Relaxed structures from a DFT study of H on Se's site in MoSe2 (P63/mmc)

They can include metastable forms and reference structures, such as a clean host or a free molecule. Learned potentials proposed many of the starting structures, and made any amorphous part.

A periodic cell (HMo18Se35, charge -2, atomic moments summing to 0.9 μB), relaxed in r2SCAN+rVV10 with forces of up to 0.13 eV/Å left:
54
Lattice="9.916 0 0 4.958 8.5875 0 0 0 13.0926" pbc="T T T"
Se 1.657 0.96 1.597
Se 4.961 0.962 1.605
Se 8.263 0.958 1.598
Se 3.307 3.823 1.603
Se 6.609 3.823 1.604
Se 9.918 3.828 1.601
Se 4.963 6.685 1.604
Se 8.268 6.689 1.604
Se 11.568 6.689 1.6
Mo 3.299 1.911 3.265
Mo 6.613 1.912 3.266
Mo 9.915 1.911 3.252
Mo 4.956 4.776 3.268
Mo 8.26 4.775 3.264
Mo 11.568 4.782 3.263
Mo 6.613 7.644 3.264
Mo 9.916 7.638 3.269
Mo 13.219 7.636 3.263
Se 1.647 0.967 4.927
Se 4.961 0.965 4.925
Se 8.273 0.963 4.925
Se 3.303 3.823 4.928
Se 6.615 3.822 4.927
Se 9.92 3.82 4.924
Se 4.963 6.689 4.925
Se 8.264 6.686 4.927
Se 11.571 6.686 4.93
Se 3.229 1.913 8.145
Se 6.695 1.916 8.145
Se 8.303 4.73 8.146
Se 4.956 4.767 8.134
Se 9.916 7.647 8.131
Se 6.573 7.652 8.115
Se 13.258 7.656 8.122
Se 11.512 4.723 8.152
H 9.929 1.362 8.849
Mo 1.585 0.932 9.814
Mo 8.357 0.942 9.812
Mo 4.965 0.972 9.774
Mo 3.299 3.841 9.784
Mo 6.623 3.849 9.789
Mo 4.962 6.669 9.793
Mo 8.251 6.696 9.783
Mo 11.585 6.692 9.78
Mo 9.898 3.858 9.897
Se 3.297 1.91 11.43
Se 6.625 1.909 11.43
Se 9.918 7.655 11.422
Se 9.92 1.931 11.504
Se 4.955 4.764 11.454
Se 8.235 4.817 11.472
Se 11.584 4.804 11.468
Se 6.607 7.634 11.456
Se 13.227 7.634 11.454

A periodic cell (HMo18Se35, charge -3), relaxed in HSE06 with forces of up to 0.14 eV/Å left:
54
Lattice="9.916 0 0 4.958 8.5875 0 0 0 13.0926" pbc="T T T"
Se 1.661 0.948 1.63
Se 4.956 0.963 1.628
Se 8.238 0.955 1.608
Se 3.304 3.82 1.643
Se 6.614 3.827 1.637
Se 4.95 6.688 1.635
Se 8.277 6.686 1.638
Se 11.569 6.727 1.597
Se 9.948 3.814 1.657
Mo 9.872 1.838 3.255
Mo 3.313 1.888 3.268
Mo 6.602 1.904 3.267
Mo 4.957 4.786 3.27
Mo 8.267 4.775 3.266
Mo 11.593 4.881 3.265
Mo 6.604 7.62 3.266
Mo 9.93 7.647 3.268
Mo 13.205 7.647 3.265
Se 1.651 0.953 4.897
Se 4.957 0.963 4.906
Se 8.249 0.959 4.916
Se 3.3 3.82 4.894
Se 6.617 3.825 4.899
Se 9.949 3.804 4.867
Se 4.949 6.691 4.898
Se 8.275 6.683 4.895
Se 11.572 6.725 4.935
Se 4.958 4.761 8.142
Se 6.572 7.648 8.142
Se 13.262 7.648 8.146
Se 3.233 1.921 8.158
Se 6.696 1.919 8.165
Se 8.312 4.738 8.175
Se 11.51 4.732 8.175
Se 9.913 7.647 8.155
H 9.914 1.305 8.851
Mo 1.591 0.94 9.81
Mo 8.352 0.933 9.815
Mo 4.965 0.977 9.77
Mo 3.304 3.846 9.777
Mo 6.62 3.851 9.782
Mo 4.961 6.648 9.79
Mo 8.249 6.7 9.788
Mo 11.586 6.699 9.782
Mo 9.905 3.881 9.913
Se 3.299 1.915 11.402
Se 6.626 1.912 11.403
Se 4.957 4.753 11.432
Se 11.599 4.814 11.447
Se 6.597 7.633 11.431
Se 13.237 7.624 11.434
Se 9.916 7.66 11.396
Se 9.921 1.935 11.479
Se 8.222 4.821 11.453

A periodic cell (HMo18Se35, charge -1), relaxed in HSE06 with forces of up to 0.12 eV/Å left:
54
Lattice="9.916 0 0 4.958 8.5875 0 0 0 13.0926" pbc="T T T"
Se 1.658 0.959 1.626
Se 4.959 0.96 1.63
Se 8.261 0.959 1.625
Se 3.308 3.823 1.631
Se 6.611 3.823 1.632
Se 9.917 3.828 1.625
Se 4.96 6.684 1.632
Se 8.266 6.688 1.631
Se 11.569 6.687 1.63
Mo 3.303 1.911 3.268
Mo 6.609 1.91 3.268
Mo 9.914 1.911 3.256
Mo 4.955 4.773 3.271
Mo 8.262 4.774 3.267
Mo 11.566 4.774 3.266
Mo 6.608 7.637 3.268
Mo 9.914 7.637 3.27
Mo 13.22 7.637 3.267
Se 1.648 0.964 4.902
Se 4.96 0.962 4.906
Se 8.271 0.964 4.902
Se 3.304 3.822 4.906
Se 6.614 3.821 4.906
Se 9.918 3.817 4.901
Se 4.959 6.686 4.906
Se 8.264 6.685 4.905
Se 11.572 6.685 4.905
Se 6.668 1.904 8.146
Se 6.581 7.675 8.148
Se 3.237 1.903 8.152
Se 8.296 4.741 8.163
Se 11.535 4.738 8.171
Se 4.96 4.765 8.151
Se 9.916 7.632 8.151
Se 13.251 7.676 8.159
H 9.933 1.411 8.868
Mo 1.61 0.964 9.829
Mo 4.958 0.967 9.77
Mo 8.312 0.983 9.822
Mo 3.302 3.811 9.776
Mo 6.626 3.81 9.774
Mo 4.968 6.678 9.785
Mo 8.252 6.692 9.783
Mo 11.59 6.689 9.783
Mo 9.913 3.86 9.878
Se 3.303 1.906 11.419
Se 6.61 1.899 11.413
Se 4.964 4.758 11.404
Se 8.231 4.804 11.449
Se 11.604 4.799 11.449
Se 6.604 7.634 11.431
Se 9.916 7.644 11.396
Se 13.236 7.636 11.425
Se 9.912 1.937 11.487

A periodic cell (HMo18Se35, charge -3), relaxed in DD-RSH-CAM with forces of up to 0.12 eV/Å left:
54
Lattice="9.916 0 0 4.958 8.5875 0 0 0 13.0926" pbc="T T T"
Se 1.662 0.949 1.629
Se 4.956 0.963 1.626
Se 8.236 0.954 1.604
Se 3.304 3.821 1.641
Se 6.614 3.827 1.637
Se 4.951 6.687 1.635
Se 8.277 6.686 1.637
Se 11.569 6.729 1.592
Se 9.95 3.814 1.656
Mo 9.867 1.836 3.255
Mo 3.316 1.889 3.268
Mo 6.601 1.904 3.267
Mo 4.957 4.785 3.271
Mo 8.268 4.775 3.266
Mo 11.594 4.886 3.265
Mo 6.604 7.621 3.266
Mo 9.931 7.647 3.268
Mo 13.203 7.647 3.265
Se 1.651 0.954 4.898
Se 4.957 0.963 4.908
Se 8.247 0.958 4.92
Se 3.3 3.82 4.896
Se 6.618 3.825 4.9
Se 9.951 3.804 4.868
Se 4.95 6.691 4.899
Se 8.275 6.683 4.896
Se 11.572 6.727 4.939
Se 4.958 4.759 8.139
Se 6.572 7.648 8.14
Se 13.263 7.649 8.146
Se 3.232 1.921 8.156
Se 6.694 1.92 8.162
Se 8.311 4.737 8.173
Se 11.511 4.732 8.174
Se 9.913 7.647 8.154
H 9.916 1.293 8.868
Mo 1.591 0.941 9.809
Mo 8.351 0.938 9.814
Mo 4.964 0.978 9.769
Mo 3.305 3.846 9.777
Mo 6.619 3.85 9.781
Mo 4.963 6.644 9.789
Mo 8.249 6.699 9.787
Mo 11.588 6.699 9.781
Mo 9.906 3.884 9.913
Se 3.298 1.915 11.403
Se 6.623 1.912 11.405
Se 4.957 4.752 11.434
Se 11.6 4.815 11.448
Se 6.596 7.633 11.431
Se 13.239 7.625 11.433
Se 9.916 7.66 11.395
Se 9.921 1.937 11.478
Se 8.221 4.821 11.453

A periodic cell (HMo18Se35, charge -1), relaxed in DD-RSH-CAM:
54
Lattice="9.916 0 0 4.958 8.5875 0 0 0 13.0926" pbc="T T T"
Se 1.658 0.959 1.626
Se 4.96 0.961 1.63
Se 8.261 0.959 1.625
Se 3.308 3.824 1.631
Se 6.611 3.824 1.631
Se 9.917 3.828 1.625
Se 4.96 6.684 1.631
Se 8.266 6.688 1.631
Se 11.57 6.687 1.629
Mo 3.302 1.911 3.268
Mo 6.609 1.91 3.268
Mo 9.914 1.911 3.256
Mo 4.955 4.773 3.271
Mo 8.261 4.774 3.267
Mo 11.566 4.774 3.267
Mo 6.608 7.637 3.268
Mo 9.914 7.636 3.269
Mo 13.219 7.637 3.267
Se 1.648 0.964 4.903
Se 4.96 0.962 4.907
Se 8.272 0.964 4.903
Se 3.304 3.822 4.908
Se 6.615 3.821 4.907
Se 9.918 3.817 4.902
Se 4.959 6.687 4.907
Se 8.264 6.685 4.906
Se 11.572 6.685 4.906
Se 3.243 1.905 8.147
Se 6.673 1.907 8.145
Se 4.959 4.764 8.149
Se 9.917 7.634 8.149
Se 6.583 7.673 8.149
Se 8.291 4.741 8.161
Se 11.533 4.735 8.168
Se 13.254 7.675 8.156
H 9.932 1.416 8.879
Mo 1.614 0.968 9.825
Mo 4.962 0.968 9.77
Mo 8.312 0.979 9.825
Mo 3.301 3.811 9.773
Mo 6.625 3.811 9.776
Mo 4.967 6.674 9.784
Mo 8.256 6.692 9.783
Mo 11.586 6.69 9.78
Mo 9.905 3.859 9.879
Se 3.304 1.905 11.417
Se 6.61 1.902 11.419
Se 4.96 4.756 11.406
Se 11.6 4.798 11.447
Se 6.603 7.634 11.429
Se 9.918 7.644 11.398
Se 13.235 7.634 11.426
Se 9.916 1.935 11.486
Se 8.229 4.806 11.452

A periodic cell (HMo18Se35, charge -1, net moment 2 μB), relaxed in DD-RSH-CAM:
54
Lattice="9.916 0 0 4.958 8.5875 0 0 0 13.0926" pbc="T T T"
Se 1.657 0.953 1.623
Se 4.959 0.955 1.627
Se 8.26 0.954 1.623
Se 3.307 3.818 1.628
Se 6.61 3.819 1.628
Se 9.917 3.823 1.623
Se 4.959 6.679 1.628
Se 8.265 6.681 1.628
Se 11.569 6.681 1.627
Mo 3.301 1.909 3.265
Mo 6.607 1.909 3.265
Mo 9.911 1.91 3.254
Mo 4.952 4.771 3.268
Mo 8.259 4.771 3.265
Mo 11.563 4.771 3.265
Mo 6.606 7.634 3.265
Mo 9.912 7.634 3.267
Mo 13.217 7.635 3.265
Se 1.648 0.96 4.9
Se 4.959 0.958 4.903
Se 8.27 0.96 4.9
Se 3.303 3.817 4.904
Se 6.612 3.818 4.904
Se 9.917 3.812 4.9
Se 4.958 6.684 4.904
Se 8.263 6.681 4.903
Se 11.571 6.681 4.903
Se 4.954 4.772 8.147
Se 9.915 7.635 8.139
Se 3.246 1.904 8.157
Se 6.669 1.913 8.156
Se 8.288 4.722 8.154
Se 11.532 4.721 8.156
Se 6.582 7.683 8.155
Se 13.25 7.69 8.157
H 9.816 1.955 8.963
Mo 1.628 0.968 9.85
Mo 4.965 0.961 9.77
Mo 8.309 0.986 9.844
Mo 3.305 3.819 9.776
Mo 6.613 3.821 9.781
Mo 9.912 3.774 9.842
Mo 4.961 6.684 9.778
Mo 8.267 6.679 9.773
Mo 11.576 6.681 9.77
Se 3.316 1.914 11.427
Se 6.603 1.914 11.425
Se 4.953 4.774 11.414
Se 8.254 4.779 11.425
Se 11.57 4.776 11.421
Se 6.614 7.619 11.428
Se 9.918 7.636 11.393
Se 13.217 7.632 11.422
Se 9.921 1.908 11.528

A periodic cell (HMo18Se35, charge -1, atomic moments summing to 1.8 μB), relaxed in r2SCAN+rVV10:
54
Lattice="9.916 0 0 4.958 8.5875 0 0 0 13.0926" pbc="T T T"
Se 1.657 0.955 1.602
Se 4.959 0.957 1.605
Se 8.26 0.956 1.601
Se 3.306 3.821 1.605
Se 6.61 3.821 1.606
Se 9.916 3.825 1.601
Se 4.958 6.681 1.606
Se 8.265 6.683 1.606
Se 11.569 6.683 1.605
Mo 3.302 1.908 3.264
Mo 6.609 1.907 3.264
Mo 9.914 1.908 3.252
Mo 4.955 4.77 3.267
Mo 8.262 4.77 3.265
Mo 11.565 4.77 3.264
Mo 6.608 7.633 3.265
Mo 9.914 7.633 3.266
Mo 13.219 7.634 3.264
Se 1.647 0.961 4.92
Se 4.959 0.959 4.923
Se 8.271 0.961 4.921
Se 3.303 3.818 4.924
Se 6.613 3.818 4.924
Se 9.918 3.813 4.921
Se 4.958 6.684 4.924
Se 8.263 6.682 4.924
Se 11.571 6.682 4.924
Se 3.24 1.904 8.139
Se 6.672 1.909 8.137
Se 8.289 4.719 8.133
Se 11.531 4.717 8.136
Se 4.955 4.772 8.134
Se 9.915 7.633 8.12
Se 6.579 7.685 8.134
Se 13.252 7.691 8.135
H 9.822 1.95 8.938
Mo 1.62 0.97 9.848
Mo 4.962 0.963 9.771
Mo 8.311 0.987 9.841
Mo 3.3 3.818 9.78
Mo 6.617 3.819 9.784
Mo 9.91 3.774 9.841
Mo 4.959 6.692 9.782
Mo 8.264 6.68 9.773
Mo 11.575 6.682 9.771
Se 3.313 1.909 11.447
Se 6.605 1.908 11.447
Se 4.954 4.773 11.434
Se 8.258 4.778 11.447
Se 11.568 4.775 11.444
Se 6.617 7.621 11.45
Se 9.918 7.634 11.416
Se 13.214 7.631 11.445
Se 9.92 1.907 11.543
